First-principles data

hexagonal Cd2Pb (space group P63/mmc), at 6 GPa by DFT (PBEsol) -> average volume per atom 22.7 Å^3/atom
Nb4WSi5 (space group R-3m) by DFT (PBEsol) -> average volume per atom 16.3 Å^3/atom
rhombohedral ordered InGa0.5Al0.5Se3 (space group R3) by DFT (PBEsol) (remark: doubtful) -> density of states within about 0.2 eV of the Fermi energy 0.014 states/eV per atom
tetragonal Ag3AuCl4 (space group I4/mmm) by PBE+D3(BJ) -> density of states within about 0.2 eV of the Fermi energy 0.082 states/eV per atom
orthorhombic NaBa2Mn3O6 (space group Fmmm) by PBE+U -> largest single-site spin moment (m_max) 3.410 Bohr magnetons
tetragonal YFe2Si2 (space group I4/mmm), +2% biaxial strain in the (001) plane by PW91 -> density of states within about 0.2 eV of the Fermi energy 0.790 states/eV per atom
rhombohedral Ba2LaSbO6 (space group R-3) by DFT-LDA -> computed band gap 4.24 eV
orthorhombic Gd2MoC2 (space group Pnma) by PBE+U -> average volume per atom 17.7 Å^3/atom
CoPtNi2Al4 (space group I4/mmm), -1% biaxial strain in the (001) plane by DFT (PBE) -> ε_zz (z normal to the (001) plane) 1.491 %
trigonal TiPt3S6Se2 (space group P3m1), +2.4% biaxial strain in the (0001) plane, other dimensions held by PBE+D3(BJ) (remark: doubtful) -> density of states within about 0.4 eV of the Fermi energy 0.237 states/eV per atom
BaI2 (space group P-62m) by r2SCAN+D3(BJ) -> average volume per atom 42.1 Å^3/atom; vs experimental value: BaI2 (Pnma): volume = 42.18 Å³/atom (diffraction)
tetragonal Ag3Br2I (space group I4/mmm) by MACE-MPA-0 (machine-learned potential) -> formation energy -0.40 eV per atom